DFT results

Within r2SCAN, NaCr3Te3 [P63/m] is found to have a formation energy of -0.47 eV per atom.
Within r2SCAN, a Rb₂BrCl₅(0 1 0) slab [P2₁/m, No. 11] is found to have an E_vac − E_VBM of 6.70 eV.
TlSr₂LaHf₂Zr₂O₁₂ [P1, No. 1] was studied in r2SCAN, where its D_calc equals 7.45 g/cm3, its energy relative to competing phases equals 37 meV atom⁻¹ and its crystal binding energy relative to isolated atoms equals 6.84 eV per atom.
Within r2SCAN, HoPdGa [Pnma] is found to have a shear modulus G of 26 GPa and a Young's modulus E of 71 GPa.
Ag₂ZnSnTe₄ [I-4, No. 82] was studied in r2SCAN+rVV10, where its theoretical bandgap equals 0.43 eV.
Within PBEsol, α-Si₃N₄ (temperature: 300) is found to have a largest principal value of the PBEsol BTE lattice thermal conductivity tensor at room temperature of 140.52 W/m·K, an average κL at room temperature without isotope scattering (PBEsol, phonon BTE) of 117.77 W/m·K, a relative contribution of four-phonon processes to the scattering of heat-carrying modes at room temperature, from the Boltzmann transport equation with the PBEsol functional of 1.7 %, a phonon mean free path at 50% cumulative lattice thermal conductivity at room temperature (BTE, PBEsol) of 517.1 nm, a lattice thermal conductivity along the a axis at room temperature from the Boltzmann transport equation with the PBEsol functional of 102.75 W/m·K and a BTE-calculated LTC parallel to the b axis at room temperature using the PBEsol functional of 102.75 W/m·K. In experiments on it, the thermal conductivity is 59 W/(m K) (300 K).
The (0 0 1) face of Cs₃(P₂O₂F₁₀)(PF₆) [P-1, No. 2] was studied in r2SCAN+rVV10, where its γ_surf equals 0.14 J/m^2.
a K₂Pt₃SnS₆(0001) slab [R-3m, No. 166] was studied in r2SCAN+rVV10, where its E_vac − E_VBM equals 3.35 eV.